First-principles data

Q: What does DFT-HSE06 give for K4HgAs2 (space group R-3m)?
A: The volume is 38.8 Å³/atom.
In experiments on K4HgAs2 (R-3m), the volume is 37.93 Å³/atom (diffraction).

Task: estimate the DFT-HSE06 result for CaCuSb (space group P63/mmc).
Answer: volume 23.6 Å³/atom
As measured, it has a volume of 23.29 Å³/atom (diffraction).

Q: What does DFT-r2SCAN give for CeB3C3 (space group Pm-3n)?
A: The volume is 8.3 Å³/atom.

Task: estimate the r2SCANh result for MnVF6 (space group R-3).
Answer: net magnetization 0.00 μB/atom

Q: What does DFT-r2SCAN give for GdAgTl6 (space group Fm-3m)?
A: The largest atomic magnetic moment is 7.24 μB, the μ_0M_s is 0.00 T, the abs((N_↑ − N_↓)/(N_↑ + N_↓)) at E_F is 0.0 % and the energy gain of the FM state over the most stable alternative spin configuration is -24 meV per magnetic atom.

Task: estimate the DFT-r2SCAN result for ReFeP (space group P-62m).
Answer: largest atomic magnetic moment 1.18 μB, μ_0M_s 0.00 T, abs((N_↑ − N_↓)/(N_↑ + N_↓)) at E_F 0.0 % and energy gain of the FM state over the most stable alternative spin configuration -40 meV per magnetic atom

Q: What does DFT-r2SCAN give for RbAgCdTe2 (space group I-4m2)?
A: The computed energy band gap is 1.33 eV.

Q: What does r2SCAN+U give for BiCrO4 (space group I41/a)?
A: The volume is 12.6 Å³/atom.

Q: What does DFT-HSE06 give for LuBiWO6 (space group P-1)?
A: The formation enthalpy is -2.34 eV/atom.

Q: What does r2SCAN+rVV10 give for LiAg2PS4 (space group I-42m)?
A: The volume is 19.1 Å³/atom.

Q: What does DFT-PBE give for Zr2Ir2SnSe (space group I-42d)?
A: The formation enthalpy is -0.80 eV/atom.

Task: estimate the DFT-r2SCAN result for KMnCoP2 (space group P4/nmm).
Answer: volume 19.0 Å³/atom

Task: estimate the DFT-HSE06 result for spinel Na2MoO4.
Answer: computed energy band gap 6.14 eV
In experiments on Na2MoO4 (Fd-3m), the optical gap is 4.57 eV (absorption edge from [F(R)hv]^2 plot, UV-Vis diffuse reflectance).

Q: What does DFT-r2SCAN give for Cu2GaSiPS3 (space group Pmn21)?
A: The volume is 18.1 Å³/atom.

Q: What does DFT-r2SCAN give for Sc2CrBe3 (space group R-3m)?
A: The formation enthalpy is -0.01 eV/atom.

Task: estimate the DFT-r2SCAN result for Lu2Co17 (space group R-3m).
Answer: formation enthalpy -0.09 eV/atom

Task: estimate the r2SCAN+rVV10 result for Cs2KYBr6 (space group Fm-3m).
Answer: volume 39.4 Å³/atom

Task: estimate the G₀W₀@r2SCAN result for LiBO2 (space group Pna21).
Answer: computed difference between the direct and fundamental G0W0 band gaps without excitonic effects 0.40 eV

Task: estimate the r2SCAN+rVV10 result for Ti2Ta3C3Br (space group P-3m1).
Answer: crystallographic density D_x 10.14 g/cm^3, energy relative to competing phases 33 meV/atom, cohesive energy per atom 7.53 eV/atom and Fermi-level density of states 0.37 per eV per atom

Q: What does r2SCAN+rVV10 give for Zr4CdTl (space group I41/amd)?
A: The crystallographic density D_x is 8.47 g/cm^3, the cohesive energy per atom is 4.75 eV/atom and the Fermi-level density of states is 0.655 per eV per atom.

Q: What does DFT-HSE06 give for Sm2Be2SiO7 (space group P-421m) (remark: 4f levels left out)?
A: The computed energy band gap is 6.82 eV.

Q: What does DFT-r2SCAN give for NbVB4 (space group P6/mmm)?
A: The shear modulus is 234 GPa and the modulus of elasticity is 554 GPa.

Task: estimate the an optimally tuned hybrid (PBE-based, with a spin-orbit correction) result for Cs2SrBr2Cl2 (space group I4/mmm).
Answer: computed difference between the minimum direct gap and the fundamental gap with the optimally tuned hybrid functional 0.00 eV

Task: estimate the DFT-HSE06 result for KNi2AlO6 (space group Cmcm).
Answer: computed energy band gap 3.32 eV